Calculated properties

Calculations on ZrTa2C3 (space group #164) with r2SCAN yield a DOS near E_F (about ±0.2 eV) of 0.267 states/eV per atom.
With r2SCAN, we obtain for Au5Pd3Sn8 (space group #164) (under biaxial strain of -0.75% in the (0001) plane) a strain component in the direction normal to (0001) of 0.789 %.
Calculations on GeSiO4 (space group #65) (+2% axial strain in the [010] direction) with PBE yield a lowest optical phonon frequency at Γ (imaginary shown as negative) of 183.5 cm^-1 and a mean electronic dielectric constant ε_∞ of 3.985.
Calculations on LaYAlGaO6 (space group #146) with PBE (remark: doubtful) yield a harmonic average of the effective mass of holes over crystal directions of 1.714 m0.
With PET-OMAD-S (machine-learned potential), we obtain for TaPbGe2 (space group #115) a volume per atom of 28.4 A^3/atom.
With r2SCAN, we obtain for actinium mononitride (space group #186) (under biaxial strain of -0.75% in the (0001) plane) a strain component in the direction normal to (0001) of 1.321 %.
Calculations on La3NbO7 (space group Cmcm) (-4.5% uniaxial strain along [100]) with PBE yield a cell length a of 10.69 Å, a unit-cell parameter b of 7.778 Å, a c of 7.947 Å, a volumetric mass density of 6.250 g/cm^3, an average nearest-neighbor distance of 2.161 Å and a shortest bond length from La to its first coordination sphere of 2.339 Å. As measured, La3NbO7 (Cmcm) has a = 11.176, b = 7.639, c = 7.761 Å (polycrystal, X-ray diffraction, on the paper's own axes).
Calculations on a two-dimensional structure of MoSnS4 with PBE yield a DOS near E_F (about ±0.2 eV) of 0.382 states/eV per atom.
Calculations on La2SSe2 (space group #187) (under biaxial strain of -2.4% in the (10-10) plane) with HSE06@PBE yield a calculated smallest valence-to-conduction band gap at the same k-point of 2.405 eV.
With PET-OMat-S (machine-learned potential), we obtain for Mo6RuNi (space group #200) (-1.5% axial strain in the [001] direction) a strain energy E_s of 3.218 meV/atom and an applied uniaxial stress (σ > 0 for tension) of -4.961 GPa.
With PBE, we obtain for Pb2ZrSnO6 (space group P4/mmm) (on the lattice of Pb2TiSnO6) a conduction-band effective mass of 0.27 m0.
With SCAN, we obtain for BaYAgCuO5 (space group #99) (under biaxial strain of -1% in the (001) plane) (remark: doubtful) a DOS near E_F (about ±0.2 eV) of 0.341 states/eV per atom.
With MACE-MPA-0 (machine-learned potential), we obtain for Fe4Co3Pd (space group #65) a volume per atom of 12.3 A^3/atom.
With r2SCAN, we obtain for AlSc4N5 (space group #166) (under biaxial strain of -1% in the (0001) plane) a calculated smallest valence-to-conduction band gap at the same k-point of 1.634 eV.
With PBE, we obtain for Ga3AlN3As (space group #156) a volume per atom of 14.2 A^3/atom.
Calculations on HfZr2TiO8 (space group Pm) (+3% biaxial strain in the (001) plane) with PBE yield a volume per atom of 20.5 A^3/atom.
With PBEsol, we obtain for AsInP2 (space group #8) a mean distance between the As site and its first-shell neighbors of 2.457 Å.
With GFN1-xTB (tight binding), we obtain for Co3NiSi8 (space group #12) (+1% [010] uniaxial strain, lateral dimensions fixed) a strain energy E_s of 0.985 meV/atom and an applied uniaxial stress (σ > 0 for tension) of 2.044 GPa.
With optB86b-vdW, we obtain for Sc6YN7 (space group #166) a calculated energy band gap of 0.00 eV.
Calculations on β-Si3N4 (space group P63/m) (-0.8% biaxial strain in the (10-10) plane) with RPBE yield a calculated energy band gap of 4.28 eV. As measured, unstrained Si3N4 (amorphous) has a band gap of 5.0 eV (stoichiometric).
With PBEsol, we obtain for FeCo3 (space group P4/mmm) (+2% biaxial strain in the (001) plane, other dimensions held) a magnetization M of 1.85 μ_B/atom.
With r2SCAN+rVV10, we obtain for ε-indium(II) selenide (space group #187) (remark: without LO-TO splitting) a highest phonon wavenumber at q = 0 (without LO–TO splitting) of 229 cm^-1. As measured, it has a highest zone-centre phonon of 226 cm⁻¹ (Raman scattering).
With PBEsol, we obtain for MnP-type nickel monosilicide (space group #62) (-2.4% biaxial strain parallel to (010), zero out-of-plane strain) an average nearest-neighbor distance of 2.240 Å, a shortest bond length from Ni to its first coordination sphere of 2.240 Å and a longest Ni bond length in the first coordination shell of 2.597 Å.
With revPBE+D3(BJ)+SOC, we obtain for B2 LuAu (under biaxial strain of -1% in the (111) plane) a DOS near E_F (about ±0.2 eV) of 0.492 states/eV per atom and an average electron speed at the Fermi level of 6.795 10⁵ m/s.